DFT results

| Formula | Space group | Case | Method | Remark | Result | observed |
|---|---|---|---|---|---|---|
| rock salt lead telluride | Fm-3m, cubic | (111) biaxial strain, ε = +2.4% | PET-OMat-S (machine-learned potential) | - | strain-induced change in total energy 5.361 meV atom⁻¹; half-trace of the in-plane stress tensor (compression negative) 0.980 GPa | - |
| B₂NP | P3m1, trigonal | - | PBE | - | electron effective mass m* 0.42 m_e | - |
| PdPtGe₂ | Pmc2₁, orthorhombic | - | MACE-MPA-0 (machine-learned potential) | without LO-TO splitting | ω_max(Γ) 213 cm⁻¹ | - |
| CoNi₂TiAl₄ | Pmmm, orthorhombic | - | SevenNet-l3i5 (machine-learned potential) | - | formation energy -0.6 eV/atom | - |
| MoSeS | P-3m1 | +3.6% biaxial strain in the (0001) plane, other dimensions held | PBE+D3(BJ) | doubtful | static dielectric constant κ 14 | - |
| KNiP₃O₉ | R3, rhombohedral | - | r2SCAN | - | net spin moment 0.1 μB per atom | - |
| Sr₂ZrPbO₆ | Pmm2, orthorhombic | - | PBEsol | - | average volume per atom 15 Å^3/atom | - |
| In3GaP2As2 | Cm | +4.5% biaxial strain in the (001) plane | PET-OMAD-S (machine-learned potential) | - | average volume per atom 27 Å^3/atom | - |
| ScGaB2N4 | P-42m | +1.6% uniaxial strain along [110] | PBEsol | - | a 4.028 Å; c lattice constant 4.434 Å; D_calc 4.441 g/cc; ⟨d_NN⟩ 1.731 Å; smallest first-neighbour distance of nitrogen 1.640 Å; d_max from N to its first coordination shell 1.665 Å | - |
| GaN | P63/mmc | - | r2SCAN | - | calculated band gap 1.9 eV | GaN (adamantine): band gap = 3.4 eV (300 K) |
| hafnium silicate (HfSiO₄) | F-43m, cubic | (001) biaxial strain, ε = -1.6% | PBE | - | average volume per atom 23 Å^3/atom | unstrained HfSiO4 (I41/amd): volume = 10.73 Å³/atom (diffraction) |
| CoTa₂ | Fm-3m, cubic | - | SevenNet-0 (machine-learned potential) | without LO-TO splitting | ω_max(Γ) 144 cm⁻¹ | - |